Calculated properties

CsRbCl2 in No. 123, +2% isotropic strain within the (001) plane
functional: RPBE
calculated min. direct gap: 4.972 eV

ScP (scandium monophosphide) in No. 194
functional: r2SCAN meta-GGA
remark: doubtful: it includes the strain energy of another functional's geometry
enthalpy of formation: -1.49 eV per atom
experimental value: ScP (Fm-3m): formation enthalpy = -343 kJ/mol (298 K, Knudsen effusion at 1767-2209 K)

CaCdGeP2 in No. 186
functional: SevenNet-l3i5 (machine-learned potential)
lowest optical-branch frequency at the BZ center (negative for an imaginary mode): 21.08 cm⁻¹

PbAg2ZrTe4 in No. 35
functional: DFT (PBE)
enthalpy of formation: -0.41 eV per atom

KWN2F in No. 123
functional: DFT (PBE)
volume per atom: 13.5 A^3/atom

WSi3C4 in P3m1
functional: DFT (PBE)
volume per atom: 11.2 A^3/atom

h-BN-type magnesium monoxide, P = 12 GPa
functional: r2SCAN meta-GGA
volume per atom: 10.2 A^3/atom
experimental value: MgO (Fm-3m) at ambient pressure: volume = 9.28 Å³/atom (77 K, diffraction)

CaSrSn2O6 in P4/mmm, at 4 GPa
functional: rigid-ion Morse (force field)
volume per atom: 12.9 A^3/atom

In2CTe in R3m, -1% biaxial strain in the (0001) plane
functional: DFT (PBE)
remark: without LO-TO splitting
highest Γ-point phonon frequency: 476 cm⁻¹

SnSiPAs in No. 160
functional: r2SCAN+rVV10
avg. Fermi velocity v_F: 10.72 10⁵ m/s

CSi4 in No. 5
functional: DFT (PBEsol)
crystallographic density D_x: 2.684 g/cm^3
average nearest-neighbor distance ⟨d_NN⟩: 2.044 Å
cell length a: 10.95 Å
unit cell dimension b: 4.992 Å
lattice parameter c: 7.800 Å
angle between the a and c axes of the conventional cell: 133.8 degrees

CoNiCu in P3m1
functional: r2SCAN meta-GGA
remark: doubtful: it includes the strain energy of another functional's geometry
enthalpy of formation: 0.06 eV per atom

MgPbO2 in No. 38, -1% isotropic strain within the (010) plane
functional: DFT (PBEsol)
m_h* (harmonic average over directions): 0.675 mₑ
total energy per atom referenced to zero strain: 2.244 meV atom⁻¹
average in-plane stress (tensile positive): -2.244 GPa

Cs2Pb2Cl3I3 in No. 115, P = 3 GPa
functional: DFT (PBE)
volume per atom: 39.9 A^3/atom

GdPd2P2 in No. 139
functional: DFT (PBE)
remark: without LO-TO splitting
highest Γ-point phonon frequency: 435 cm⁻¹

CdSnTe2 in P4mm
functional: TPSS
mean density of states in a window of roughly ±0.2 eV centred on E_F: 0.366 states/eV per atom

ZrWTi2C4 in R-3m, +3% biaxial strain in the (0001) plane, other dimensions held
functional: r2SCAN meta-GGA
mean density of states in a window of roughly ±0.2 eV centred on E_F: 0.278 states/eV per atom
total energy per atom referenced to zero strain: 38.36 meV atom⁻¹
average in-plane stress (tensile positive): 17.98 GPa

Cu2GaAl2 in No. 156, P = 2 GPa
functional: DFT (PBEsol)
cell length a: 4.077 Å
lattice parameter c: 4.936 Å
crystallographic density D_x: 5.862 g/cm^3
average nearest-neighbor distance ⟨d_NN⟩: 2.435 Å
shortest bond length from Al to its first coordination sphere: 2.430 Å
d_max from Al to its first coordination shell: 2.928 Å

TaNbP2 in Imm2, +0.8% biaxial strain in the (001) plane
functional: DFT (PBE)
total energy per atom referenced to zero strain: 2.424 meV atom⁻¹
average in-plane stress (tensile positive): 3.051 GPa

Ti3Nb3C4 in No. 164
functional: DFT (PBEsol)
mean density of states in a window of roughly ±0.2 eV centred on E_F: 0.431 states/eV per atom

4H-SiC in P63mc
functional: PET-MAD-S 1.6+D3(BJ) (machine-learned potential)
volume per atom: 10.2 A^3/atom
experimental value: SiC (R3m): volume = 10.33 Å³/atom (diffraction)

ZnWO4 (zinc tungsten oxide) in No. 13, -0.75% axial strain in the [100] direction
functional: DFT (PBEsol)
remark: without LO-TO splitting
highest Γ-point phonon frequency: 881 cm⁻¹
experimental value: unstrained ZnWO4 (P2/c): highest zone-centre phonon = 906 cm⁻¹ (Raman spectroscopy)

TiTa3NbC5 in No. 44, -0.75% axial strain in the [001] direction
functional: DFT (PBE)
mean density of states in a window of roughly ±0.2 eV centred on E_F: 0.309 states/eV per atom
total energy per atom referenced to zero strain: 0.998 meV atom⁻¹
uniaxial stress (tension positive): -3.737 GPa

monoclinic gallium sesquioxide, +2.4% isotropic strain within the (001) plane
functional: DFT-LDA
calculated min. direct gap: 1.835 eV
experimental value: unstrained Ga2O3 (β, C2/m): smallest direct gap = 4.9 eV (ARPES)